DFT results

PW91 gives ordered FeS0.25Te0.75 [P4mm] a density of electronic states g(E) within roughly 0.2 eV on either side of the Fermi level of 0.686 states/eV per atom, a DOS spin polarization near E_F of -8.23 % and a largest local spin magnetic moment μ_spin of 1.866 μ_B.

DFT-r2SCAN gives rock salt AlSb [Fm-3m] a density of electronic states g(E) within roughly 0.2 eV on either side of the Fermi level of 0.524 states/eV per atom and a ⟨v_F⟩ of 8.737 10⁵ m/s.

DFT (LDA) gives ZrVN2 [R-3m] (pressurized to 6 GPa) a density of electronic states g(E) within roughly 0.2 eV on either side of the Fermi level of 0.470 states/eV per atom and a ⟨v_F⟩ of 4.623 10⁵ m/s.

DFT-r2SCAN predicts that a two-dimensional structure of NbSnTe4 has a density of electronic states g(E) within roughly 0.2 eV on either side of the Fermi level of 0.298 states/eV per atom.

DFT-PBEsol gives SbPbS2 [P63/mmc] a density of electronic states g(E) within roughly 0.2 eV on either side of the Fermi level of 0.341 states/eV per atom.

DFT-PBE gives WCrCN [I-4m2] a density of electronic states g(E) within roughly 0.2 eV on either side of the Fermi level of 0.626 states/eV per atom, a DOS spin polarization near E_F of 18.61 % and a largest local spin magnetic moment μ_spin of 1.970 μ_B.

WC gives Mg2PtPb [P63/mmc] (pressurized to 1 GPa) a density of electronic states g(E) within roughly 0.2 eV on either side of the Fermi level of 0.197 states/eV per atom.

DFT-PBEsol predicts that PrAu2Al2 [P4/nmm] (+0.75% equibiaxial strain in (110)) (remark: doubtful: the run may have ended in a false, metastable or unconverged electronic or spin state) has a density of electronic states g(E) within roughly 0.2 eV on either side of the Fermi level of 2.192 states/eV per atom, a DOS spin polarization near E_F of 75.39 %, a largest local spin magnetic moment μ_spin of 2.026 μ_B and a strain energy per atom of 3.055 meV/atom.

revPBE gives TaCu [P63/mmc] (remark: doubtful) a density of electronic states g(E) within roughly 0.2 eV on either side of the Fermi level of 0.458 states/eV per atom and a ⟨v_F⟩ of 3.344 10⁵ m/s.

revTPSS predicts that YMnSe3 [P63/mmc] (remark: doubtful) has a density of electronic states g(E) within roughly 0.2 eV on either side of the Fermi level of 0.221 states/eV per atom and a DOS spin polarization near E_F of 81.02 %.

DFT-r2SCAN gives AgCu2Al2 [R3m] a density of electronic states g(E) within roughly 0.2 eV on either side of the Fermi level of 0.285 states/eV per atom.

DFT-r2SCAN gives ordered InSe0.75S0.25 [Pm-3m] (+3% strain applied along the [111] axis) a density of electronic states g(E) within roughly 0.2 eV on either side of the Fermi level of 0.473 states/eV per atom and a uniaxial stress (tension positive) of 1.283 GPa.

DFT-PBE gives Ti3IrSi4 [Pm] (-2.25% uniaxial strain along [100]) a density of electronic states g(E) within roughly 0.2 eV on either side of the Fermi level of 0.608 states/eV per atom.

DFT-PBE gives NiAs2 [Fm-3m] ([110] axis strained by +1.5%, remaining dimensions unchanged) a density of electronic states g(E) within roughly 0.2 eV on either side of the Fermi level of 0.336 states/eV per atom, a ⟨v_F⟩ of 5.434 10⁵ m/s, a strain energy per atom of 1.549 meV/atom and a uniaxial stress (tension positive) of 1.894 GPa.

DFT-PBEsol predicts that TiTa2W2C5 [Imm2] has a density of electronic states g(E) within roughly 0.2 eV on either side of the Fermi level of 0.400 states/eV per atom.

DFT-PBE predicts that Pd3NiGe4 [Pm] (pressurized to 7.5 GPa) has a density of electronic states g(E) within roughly 0.2 eV on either side of the Fermi level of 0.287 states/eV per atom.

DFT-PBEsol predicts that PbTiS3 [Pm-3m] (pressurized to 3 GPa) has a density of electronic states g(E) within roughly 0.2 eV on either side of the Fermi level of 0.319 states/eV per atom.

vdW-DF predicts that Mg4Ag3Au [Im-3m] (-0.75% equibiaxial strain in (001)) (remark: doubtful) has a density of electronic states g(E) within roughly 0.2 eV on either side of the Fermi level of 0.291 states/eV per atom.

LAK predicts that Hf3Se4Te2 [P-3m1] has a density of electronic states g(E) within roughly 0.2 eV on either side of the Fermi level of 0.168 states/eV per atom.

DFT-PBEsol predicts that bcc Al has a density of electronic states g(E) within roughly 0.2 eV on either side of the Fermi level of 0.426 states/eV per atom and an E − E_fcc of 102.8 meV/atom.

DFT-PBE predicts that Sn2GeSb [Cm] has a density of electronic states g(E) within roughly 0.2 eV on either side of the Fermi level of 0.448 states/eV per atom and a ⟨v_F⟩ of 9.373 10⁵ m/s.

DFT-r2SCAN gives SrRuO3 [Imma] (+1.5% equibiaxial strain in (001)) a density of electronic states g(E) within roughly 0.2 eV on either side of the Fermi level of 0.265 states/eV per atom, a DOS spin polarization near E_F of -98.96 % and a largest local spin magnetic moment μ_spin of 1.145 μ_B. When unstrained SrRuO3 (Pnma) is measured, the ordered moment is 1.4 μB (for Ru, neutron powder diffraction).

RPBE predicts that rock salt CoO (remark: not the ground state) has a density of electronic states g(E) within roughly 0.2 eV on either side of the Fermi level of 1.971 states/eV per atom, a ⟨v_F⟩ of 0.920 10⁵ m/s, a DOS spin polarization near E_F of -89.08 % and a largest local spin magnetic moment μ_spin of 2.558 μ_B. In experiments on it, the ordered moment is 3.8 μB (rock salt, for Co).

DFT-PBE predicts that InGa2Bi3 [P3m1] has a density of electronic states g(E) within roughly 0.2 eV on either side of the Fermi level of 0.136 states/eV per atom.